Simulation summary

Crystal & Space group & Case & Method & Result & expt. \\
\hline
Sn$_4$KP$_3$O$_{12}$ & R3c & biaxially strained by +2.4% in the (0001) plane & PBE & a-axis lattice constant 10.34 angstrom & unstrained Sn4KP3O12 (R3c): a = 9.712, c = 24.363 Å (X-ray diffraction) \\
Cu$_2$MgO$_3$ & P4mm & pressure: 3 GPa & rev-vdW-DF2 & a-axis lattice constant 3.819 angstrom; lattice parameter c 9.220 angstrom; density 4.926 g/cm^3; ⟨d$_{NN}$⟩ 1.943 angstrom; minimum first-shell coordination distance d$_{min}$ of Mg 1.984 angstrom; largest Mg–ligand distance in the first coordination shell 2.022 angstrom & - \\
Al5InN6 & P31m & -3% biaxial strain in the (0001) plane & PBE & a-axis lattice constant 5.375 angstrom; lattice parameter c 5.230 angstrom; density 4.235 g/cm^3; ⟨d$_{NN}$⟩ 1.894 angstrom; minimum first-shell coordination distance d$_{min}$ of Al 1.848 angstrom; largest Al–ligand distance in the first coordination shell 1.919 angstrom & - \\
V$_2$Nb$_2$TaN$_5$ & R3m & pressure: 4 GPa & PBE & a-axis lattice constant 3.033 angstrom; lattice parameter c 37.22 angstrom; density 9.051 g/cm^3; ⟨d$_{NN}$⟩ 2.131 angstrom & - \\
SnGeO$_4$ & Cmmm & biaxially strained by +0.5% in the (001) plane & PBEsol & a-axis lattice constant 6.483 angstrom; cell length b 6.595 angstrom; lattice parameter c 3.050 angstrom; density 6.504 g/cm^3; ⟨d$_{NN}$⟩ 1.934 angstrom; minimum first-shell coordination distance d$_{min}$ of O 1.893 angstrom & - \\
MoTi & Cmmm & +1% strain applied along the [001] axis & LDA & a-axis lattice constant 3.096 angstrom; cell length b 4.579 angstrom; lattice parameter c 4.245 angstrom; density 7.936 g/cm^3; ⟨d$_{NN}$⟩ 2.627 angstrom; minimum first-shell coordination distance d$_{min}$ of Ti 2.627 angstrom & - \\
Rb3NiF5 & P4/mbm & - & PBE+U & a-axis lattice constant 7.509 angstrom; lattice parameter c 6.491 angstrom & - \\
Ni$_4$GeSi$_3$ & Pm & pressure: 16 GPa & PBE & a-axis lattice constant 5.096 angstrom; cell length b 3.333 angstrom; lattice parameter c 5.452 angstrom; density 7.023 g/cm^3; ⟨d$_{NN}$⟩ 2.258 angstrom & - \\
AlGa$_6$P$_7$ & R3m & - & PBE & a-axis lattice constant 3.893 angstrom; lattice parameter c 66.72 angstrom; density 3.767 g/cm^3; ⟨d$_{NN}$⟩ 2.383 angstrom; minimum first-shell coordination distance d$_{min}$ of Al 2.381 angstrom; largest Al–ligand distance in the first coordination shell 2.381 angstrom & - \\
beta-Ge3N4 & P63/m & started as P63/m & PBEsol & a-axis lattice constant 8.057 angstrom; lattice parameter c 3.085 angstrom; density 5.246 g/cm^3; ⟨d$_{NN}$⟩ 1.837 angstrom; shortest distance between germanium and a neighbouring atom 1.835 angstrom & a = 8.038, c = 3.074 Å (powder); Ge3N4 (phase not stated): density 5.25 g/cm³ (300 K) \\
CoNi2Si6 & I4/mmm & - & PBE & a-axis lattice constant 3.824 angstrom; lattice parameter c 16.13 angstrom; density 4.855 g/cm^3; ⟨d$_{NN}$⟩ 2.324 angstrom & - \\
LiBaAs & P-6m2 & - & PBE & a-axis lattice constant 4.538 angstrom; lattice parameter c 4.600 angstrom; density 4.437 g/cm^3; ⟨d$_{NN}$⟩ 2.909 angstrom & - \\
cubic perovskite TiBaO$_3$ & - & - & PBE & a-axis lattice constant 4.033 angstrom; density 5.902 g/cm^3; ⟨d$_{NN}$⟩ 2.184 angstrom; shortest distance between titanium and a neighbouring atom 2.017 angstrom & a = 4.035 Å (298 K, diffraction), density 6.017 g/cm³ (cubic, above 393 K) \\
InGa2AsSb2 & I-4m2 & - & LDA & a-axis lattice constant 4.276 angstrom; lattice parameter c 18.17 angstrom; density 5.724 g/cm^3; ⟨d$_{NN}$⟩ 2.584 angstrom & - \\
Mo$_3$WSe$_8$ & Imm2 & - & PBE+D3(BJ) & a-axis lattice constant 3.279 angstrom; cell length b 25.47 angstrom; lattice parameter c 5.680 angstrom; density 7.724 g/cm^3; ⟨d$_{NN}$⟩ 2.529 angstrom; minimum first-shell coordination distance d$_{min}$ of W 2.530 angstrom & - \\
V$_2$Hf$_3$Se$_{10}$ & P$\bar{3}$m1 & biaxially strained by -3% in the (0001) plane & PBE+D3(BJ) & a-axis lattice constant 3.487 angstrom; lattice parameter c 30.09 angstrom; density 7.478 g/cm^3; ⟨d$_{NN}$⟩ 2.580 angstrom; minimum first-shell coordination distance d$_{min}$ of V 2.509 angstrom; largest V–ligand distance in the first coordination shell 2.509 angstrom & - \\
GaBNP & P$\bar{6}$m2 & +2.4% strain applied along the [11$\bar{2}$0] axis & PBE+D3(BJ) & a-axis lattice constant 3.198 angstrom; lattice parameter c 6.709 angstrom; density 3.453 g/cm^3; ⟨d$_{NN}$⟩ 1.851 angstrom; minimum first-shell coordination distance d$_{min}$ of P 1.846 angstrom; largest P–ligand distance in the first coordination shell 1.869 angstrom & - \\
Ag$_3$CsS$_2$ & C2/m & - & PBEsol & a-axis lattice constant 15.82 angstrom; cell length b 4.247 angstrom; lattice parameter c 8.972 angstrom; density 6.230 g/cm^3; ⟨d$_{NN}$⟩ 2.645 angstrom; β (conventional cell) 112.9 degrees & a = 16.175, b = 4.325, c = 8.98 Å (Guinier powder X-ray diffraction, on the paper's own axes) \\
SnSi$_7$Ge$_8$ & P$\bar{4}$m2 & pressure: 6 GPa & PBEsol & a-axis lattice constant 3.879 angstrom; lattice parameter c 21.92 angstrom; density 4.513 g/cm^3; ⟨d$_{NN}$⟩ 2.363 angstrom; minimum first-shell coordination distance d$_{min}$ of Sn 2.524 angstrom; largest Sn–ligand distance in the first coordination shell 2.524 angstrom & - \\
Al$_2$PAs & P$\bar{4}$m2 & - & r2SCAN & a-axis lattice constant 3.944 angstrom; lattice parameter c 5.576 angstrom; density 3.061 g/cm^3; ⟨d$_{NN}$⟩ 2.402 angstrom & - \\
Mo$_2$WN$_3$ & Cmc2$_1$ & pressure: 7.5 GPa & r2SCAN & a-axis lattice constant 2.824 angstrom; cell length b 14.71 angstrom; lattice parameter c 5.693 angstrom; density 11.74 g/cm^3; ⟨d$_{NN}$⟩ 2.154 angstrom; minimum first-shell coordination distance d$_{min}$ of N 2.142 angstrom & - \\
Ce$_2$BeAs$_2$Te & P$\bar{6}$m2 & pressure: 4.5 GPa & PBEsol & a-axis lattice constant 4.292 angstrom; lattice parameter c 10.58 angstrom; density 5.577 g/cm^3; ⟨d$_{NN}$⟩ 2.473 angstrom; minimum first-shell coordination distance d$_{min}$ of Be 2.026 angstrom; largest Be–ligand distance in the first coordination shell 2.026 angstrom & - \\
SnRuSr$_2$O$_6$ & P4/mmm & pressure: 5 GPa & r2SCAN & a-axis lattice constant 5.632 angstrom; lattice parameter c 3.952 angstrom; density 6.503 g/cm^3; ⟨d$_{NN}$⟩ 2.139 angstrom; minimum first-shell coordination distance d$_{min}$ of Ru 1.970 angstrom; largest Ru–ligand distance in the first coordination shell 1.976 angstrom & - \\
Bi$_2$ZnSr$_2$ & Ibam & -1.2% strain applied along the [001] axis & r2SCAN & a-axis lattice constant 7.069 angstrom; cell length b 13.87 angstrom; lattice parameter c 6.836 angstrom; density 6.525 g/cm^3; ⟨d$_{NN}$⟩ 3.005 angstrom; minimum first-shell coordination distance d$_{min}$ of Bi 2.825 angstrom & - \\